Formula, Space group, Case, Theory, Remark, Result, measured
(110) surface of molybdenum carrying 8.0 F per nm² on the terrace, -, "etch step *MoF4 + *F → MoF5(g) (the Mo is an adatom, and takes F from the terrace), 1.12 nm² supercell", r²SCAN+rVV10, not checked against measurements; the open-shell product is less sure, reaction energy (to the separated products) 4.58 eV; desorption energy of the gaseous product (from its lowest adsorbed form found) 4.07 eV, -
the reaction CH2OH* → HCHO* + H* on Mo/N-terminated β-Mo2N(001), -, -, r²SCAN+rVV10//rev-vdW-DF2, the same calculation in rev-vdW-DF2 missed its lab check; the program warned about an electronic state, activation barrier from the adsorbed reactant 0.69 eV, -
gaseous Ir(MeCp)(CO)2⁻, -, "doublet, anion of: dicarbonyl(methylcyclopentadienyl)iridium", ωB97X-D3(BJ), -, Hirshfeld charge on the Ir atom 0.00 e; Hirshfeld charge on the methylcyclopentadienyl ligand -0.45 e; least positive Hirshfeld charge on one carbonyl ligand -0.29 e; most positive Hirshfeld charge on one carbonyl ligand -0.27 e; Hirshfeld spin population on the Ir atom 0.32; Hirshfeld spin population on the methylcyclopentadienyl ligand 0.24, -
the reaction Ni(dmap)* → Ni(CH3N(CH3)CHCH(CH3)O)* + H* on Ni/Si-terminated NiSi(111), -, dmap: 1-dimethylamino-2-propoxide, r²SCAN+rVV10//rev-vdW-DF2, this method puts whole depositions too far uphill, reaction energy (each species adsorbed separately) 0.14 eV, -
hydroxylated (0001) face of hexagonal wurtzite ZnO with OH in bridging positions at 5.6 groups per nm², -, "reaction aniline → NHPh* + H* (by N-H scission), surface cell area 1.08 nm²", r²SCAN+rVV10, not checked against measurements; the polar slab has an unscreened field, reaction energy (from the separated reactants to the adsorbed products) -1.34 eV, -
hydroxylated α-cristobalite SiO₂(101) surface with a single-silanol density of 4.9 OH/nm², -, "etch step H(g) → H (on its neighbour O), with none of the surface's bonds parted (the first reaction of H• near the Si-O back bond of (*O)2(*S)SiF; S in place of one of the site's O neighbours), 1.63 nm² supercell", RPBE//r²SCAN+rVV10, not checked against measurements, adsorption energy before reaction (negative if bound) 0.05 eV; reaction energy (from the separated reactants to the product) 0.83 eV, -
zinc-blende gallium arsenide, -, "defect pair of a B substitutional on Ga and the As vacancy (BGa–VAs), ground-state configuration in each charge state", DFT (r2SCAN), -, "relaxation volume (charge +3, Fermi level at the valence band top) 8.1 Å³; relaxation volume (charge +3, Fermi level at the conduction band bottom) 61.3 Å³; slope of the formation energy with tensile biaxial strain in the (001) plane (charge +3, Fermi level at the valence band top) -42 meV/%; slope of the formation energy with tensile strain under uniaxial stress along [110] (charge +3, Fermi level at the valence band top, minimum over orientations) -43 meV/%; slope of the formation energy with tensile strain under uniaxial stress along [110] (charge +3, Fermi level at the valence band top, maximum over orientations) 1 meV/%", -
the gas-phase dissociation HfCl2(OiPr)⁻ → HfCl(OiPr)⁻ + Cl, -, -, ωB97M-V//ωB97X-D3(BJ), not checked against measurements, dissociation energy at 0 K 5.30 eV, -
transition state of the gas-phase protolysis Ir(MeCp)(cod) + HCOOH → Ir(HCOO)(cod) + MeCpH, -, "singlet path; MeCpH: 1-methylcyclopentadiene, cod: 1,5-cyclooctadiene", ωB97X-D3(BJ), -, magnitude of the imaginary frequency 1492 cm-1; total Hirshfeld charge on the first reactant's atoms 0.05 e, -
amorphous Al₂O₃ surface with F at an areal density of 7.2 atoms/nm², -, "surface Al atom (bonded to F and 3 O; 1.6 Å below the adsorbate-free surface's top heavy atom) beside intact adsorbed aniline, adsorbate coverage of 0.90 per nm²", r²SCAN ΔSCF on r²SCAN+rVV10 geometries, "its lab check passed, but had no case like this; one small patch, and a learned potential made the glass; the surface is metastable, as it has a lower form; its calibration, in a metal, may not carry over; a bond of the surface opens", "core-level Al 2p3/2 binding energy (from the vacuum level of the adsorbate-free surface, calibrated to one measured line) 81.11 eV", -
a-InGaZnO₄ cooled at a rate of 3 × 10¹² K/s, -, "Zn atom (bonded to 4 O; 2.72 Å from the defect) at an O vacancy holding one H (charge -1; as H on metal; the missing O was bonded to 1 In, 1 Ga and 2 Zn; nearest metals Ga at 1.2 Å, Ga at 1.7 Å, Ga at 2.8 Å, Zn at 3.0 Å and In at 3.3 Å)", LAK on r²SCAN geometries, "such values missed their lab check; a learned potential made the glass; it may ionize in a larger cell; metals trap two of the electrons, and in HSE06 such forms are almost never as stable as charge +1; the sign means little, as η is near 1", quadrupole coupling C_Q of ⁶⁷Zn 19.8 MHz, -
Zr₃Al₂, P4₂/mnm, -, RPBE//rev-vdW-DF2, -, energy of formation -0.40 eV/atom, "formation enthalpy -0.5079 eV/atom (tetragonal Al2Zr3 type (tP20), 298 K, solution calorimetry in liquid Al)"
gas-phase reaction FeF2 → FeF + F, -, -, ωB97M-V//PBE0-D3(BJ), a ground state's spin is unsure, bond dissociation enthalpy at 298 K 564.1 kJ/mol; Gibbs energy of reaction at 298 K and 1 bar 525 kJ/mol; Gibbs energy of reaction at 500 K and 1 bar 498 kJ/mol; Gibbs energy of reaction at 700 K and 1 bar 471 kJ/mol, -
bond scission in SiBr₂CH₃* yielding SiBrCH₃* + Br* on Si-terminated TiSi(210) (axes chosen so that b < c < a), -, -, harmonic transition-state theory on r²SCAN+rVV10//rev-vdW-DF2, the same calculation in rev-vdW-DF2 missed its lab check on barriers, "log10 of the forward rate constant in s⁻¹ (200 °C) 11.7; log10 of the forward rate constant in s⁻¹ (300 °C) 11.9; log10 of the forward rate constant in s⁻¹ (400 °C) 12.1; log10 of the backward rate constant in s⁻¹ (300 °C, per site at unit coverages) 11.7", -
CHCHCHC(a) → CCHCHC(a) + H(a) on IrAl(110)-Al/Ir, -, -, rev-vdW-DF2, not checked against measurements, reaction energy (each species adsorbed separately) -0.31 eV, -
bare (-111)-oriented monoclinic HfO₂ surface, -, "ordered monolayer of the sulfonic acid C12H26O3S (R-SO3H → RSO3* + H*, R = dodecyl, H* on a surface anion), Γ = 2.29 molecules nm⁻², 1/cell", rev-vdW-DF2, this kind of calculation missed its lab check; such changes were mostly too negative, "change in work function on coating (the step in the vacuum level, with no band bending) -1.32 eV", -
tungsten disilicide, I4/mmm, "unsupported (001) film with a thickness of 1.95 nm, made, atomic layers: 15, termination: Si on W (both surfaces), as-cut outer layer spacing: 1.29 Å", DFT (r2SCAN), not checked against measurements, excess energy over the bulk crystal (0 K) 0.230 eV/atom; excess energy per nominal surface area (0 K) 2.68 J/m², -
diamond cubic silicon, Fd-3m, "defect pair of a Fe interstitial and a H interstitial (Feᵢ–Hᵢ), spin state with total moment 2 μB for defect charge +1 and 3 μB for defect charge 0, metastable form of the defect at charge 0", HISS, such values missed their lab check, vertical emission energy if radiative (electron capture at charge +1) 0.07 eV; vertical photoionization energy (electron release from charge 0) 1.04 eV; vertical emission energy if radiative (hole capture at charge 0) 0.38 eV; vertical photoionization energy (hole release from charge +1) 1.35 eV, -
non-crystalline MgSiO₃, -, "reaction Si-O + H2O → Si-OH + H-O of one molecule with one Si-O bond, local environment of one typical 1.61 Å bond: 4 O around the attacked Si, 1 Si and 3 Mg around the departing O, with angles of 82°, 99° and 113° to the bond at the latter", PBE0-D3(BJ) on r²SCAN+rVV10 geometries, a learned potential made the glass, "calculated gap of the cell at Γ (before the molecule comes) 6.20 eV; calculated gap of the cell at Γ (with the molecule beside it, before it reacts) 6.29 eV", -
gaseous IrF(CO), -, name: carbonylfluoroiridium, binary-encounter-Bethe (BEB) theory on Hartree-Fock orbitals with an ωB97M-V threshold, not checked against measurements; Hartree-Fock's electronic state may differ from DFT's, "electron-impact ionization rate coefficient (Maxwellian electrons, kT = 2 eV) 1.4e-16 m³/s; electron-impact ionization rate coefficient (Maxwellian electrons, kT = 3 eV) 1.3e-15 m³/s; electron-impact ionization rate coefficient (Maxwellian electrons, kT = 5 eV) 9e-15 m³/s; electron-impact ionization rate coefficient (Maxwellian electrons, kT = 10 eV) 5.2e-14 m³/s", -
incoming H atom adsorbed on Rh(111) with 6.0 H per nm² already on the surface, -, supercell area of 1.01 nm², rev-vdW-DF2, -, shortest bond from adsorbate H to surface Rh 1.81 Å, -
titanium carbide, Fm-3m, "random distribution of Si on the Ti sublattice, mean over directions with stationary atoms, defect-to-lattice-site ratio 12.0:100, or 24% of the titanium positions", PBEsol + Kubo-Greenwood, "not checked against measurements; the extrapolation to zero broadening is over 20% unsure; may be somewhat high, as the method gives the perfect crystal a resistivity too", residual resistivity 43.3 μΩ cm; residual resistivity per defect concentration 3.6 μΩ cm per % of sites, -
gas-phase reaction C2H2 → CHC + H, -, -, a collision-limit estimate on PBE0-D3(BJ) with Lindemann falloff, not checked against measurements, "log10 of an upper bound on the rate constant in s⁻¹ (300 °C, in 100 Pa of N2) -36.9", -
an isolated pair of neutral Fe and Se atoms, -, "lowest electronic state found, classical scattering by the repulsive part of the potential, by centre-of-mass energy", scalar-relativistic CCSD(T), "not checked against measurements; less sure, as one determinant describes the pair poorly", momentum-transfer cross section (at 100 eV) 3.69 Å²; momentum-transfer cross section (at 300 eV) 2.32 Å²; momentum-transfer cross section (at 1000 eV) 1.24 Å², -